First-principles data

r2SCAN meta-GGA predicts that N<sub>3</sub>Ti<sub>2</sub>Zr<sub>2</sub> in C2/m, monoclinic has an average volume per atom of 12.3 Å³ per atom.

r2SCAN+U+rVV10 predicts that FeO(OH) in Pmc21 has an average volume per atom of 9.3 Å³ per atom. Measurements on FeO(OH) (Cmc21) find a volume of 9.32 Å³/atom (diffraction).